First-principles data

1. VW₃ in No. 65, biaxially strained by -1% in the (001) plane: GGA-PBEsol atomic volume 14.9 A^3/atom
2. CsGa₇ in No. 166, uniaxially strained by +1% along [0001]: LDA atomic volume 22.1 A^3/atom [expt.: unstrained CsGa7 (R-3m): volume 22.97 Å³/atom (diffraction)]
3. GeHfO₈Si₂ in No. 47: MACE-MPA-0+D3(BJ) (machine-learned potential) atomic volume 9.5 A^3/atom
4. AlGaIn₄Se₃Te₃, 2D form, under an in-plane biaxial strain of +0.75%: GGA-PBE directionally averaged hole effective mass (harmonic mean) 2.409 m_0, energy relative to the unstrained structure 0.831 meV/atom, average in-plane stress σ2D (+ tensile, − compressive) 0.462 N/m
5. MnSb₂Se₄ in No. 12, ISPIN = 1: rVV10 unit cell dimension a 12.75 Å, lattice constant b 3.875 Å, lattice constant c 15.85 Å, ρ 5.834 g/cm³, avg. NN distance rNN 2.570 Å [expt.: MnSb2Se4 (C2/m): a = 13.076, b = 3.965, c = 15.236 Å (single crystal, single-crystal X-ray diffraction, on the paper's own axes)]
6. HfN₃Nb₂ in No. 139: WC density of states N(E) averaged over approximately EF ± 0.2 eV 0.366 states/eV per atom
7. SrCaSn2O6 in Fm-3m: GGA-PBEsol ΔHf -2.18 eV atom⁻¹
8. AlGaIn₂O₆ in No. 8, +2.25% strain along [010], no Poisson relaxation: LDA electron effective mass 0.23 m_0
9. beta-Ge₃N₄: GGA-PBEsol theoretical E_gap 1.98 eV
10. Mg2Cd3HgTe6 in Cm: GGA-PBE directionally averaged hole effective mass (harmonic mean) 0.206 m_0
11. B2 NiZn, uniaxially strained by -1.2% along [001]: GGA-PBEsol atomic volume 11.5 A^3/atom [expt.: unstrained NiZn (Pm-3m): volume 12.30 Å³/atom (diffraction)]
12. GeSi2N4 in Pm: GGA-PBEsol directionally averaged hole effective mass (harmonic mean) 1.140 m_0